Simulation summary

Crystal	Symmetry	Case	Method	Remark	Atomic volume [Å³ per atom]	observed
ZrPt2Se6	C2/m	(001) biaxial strain, ε = -1.2%	rev-vdW-DF2	-	22	-
Ta2GaC	R-3m	-	r2SCAN-L	-	14	-
FeBi2O6	Pnnm	at 10 GPa	GGA-PBEsol	-	13	-
LaPdAs	P-6m2	-	LDA	-	21	-
ordered Pt2Ge0.5Si0.5	P4/mmm	-	GGA-PBEsol	-	16	-
Ti6RhCu	I4/mmm	-	PET-MAD-S 1.6 (machine-learned potential)	-	16	-
Ti2Nb3Ru5	P4/mmm	-	r2SCAN+rVV10	-	15	-
VSn4Te10	P-3m1	-2% axial strain in the [11-20] direction	r2SCAN+D3(BJ)	doubtful: it relaxed to a cell whose proportions differ from the given one's by over 8%	31	-
Mo4SSe3Te4	Cm	pressure: 2 GPa	rev-vdW-DF2	-	22	-
InAl2B2As5	P1	Cm site ordering, fraction of unlike pairs = 37%	HSE	-	20	-
Ga2AlN2P	P3m1	-	rMS-RPBEl	-	14	-
SnZnSSe	P2/m	-	AM05	-	21	-
KLiZnO2	C2/m	+1.2% axial strain in the [001] direction	r²SCAN	-	13	-
Zn2Fe3Ge	R-3m	parallel spins	MS-B86bl	-	13	-
Ti2Pt3	Cmcm	-	PET-OMat-S (machine-learned potential)	-	16	-
CoPt4	I4/mmm	(001) biaxial strain, ε = -0.8%	GGA-PBEsol	-	14	-
MgHg3SeTe3	P3m1	-	M06-SX	-	33	-
C7H6ClNO2	P-1	pressure: 6 GPa	rVV10	-	8	C7H6ClNO2 (P-1) at ambient pressure: volume 10.99 Å³/atom (293 K, diffraction)
Au8Ag2InGa	C2/m	Immm order	GGA-PBEsol	-	17	-
Lu3AlO6	Cmc21	(100) biaxial strain, ε = +1.2%	HSE	-	13	-
TiZnGa2	P4/mmm	-	HSE	-	15	-
gamma-CsPbI3	Pnma	+0.75% biaxial strain in the (001) plane	HSE	-	48	unstrained CsPbI3 (Pnma): volume 47.46 Å³/atom (295 K, diffraction)
VMoPt8	P4/m	-	r2SCAN+rVV10	-	15	-
LiNbO3-type zinc tin trioxide	-	(11-20) biaxial strain, ε = +1.5%	PET-OMat-S (machine-learned potential)	-	12	-
C12H8N4O2	C2/m	-	HSE06+D3(BJ)	-	10	volume 9.90 Å³/atom (173 K, diffraction)
CoPd3Au2Sn8	Pm	-	GGA-PBEsol	-	21	-
V2MoSe2Te4	P3m1	-	rev-vdW-DF2	-	24	-
TiRhCoCd	F-43m	-	HSE	-	14	-
Pt3Si4	C2/m	-	r²SCAN	-	16	-
InGaSTe	Ima2	at 1.5 GPa	GGA-PBEsol	-	24	-
MnCu14Ge	P4/mmm	-	SevenNet-l3i5 (machine-learned potential)	-	12	-
Ti2Se	P63/mmc	-	PET-MAD-S 1.6 (machine-learned potential)	-	17	Ti2Se (Pnnm): volume 16.46 Å³/atom (diffraction)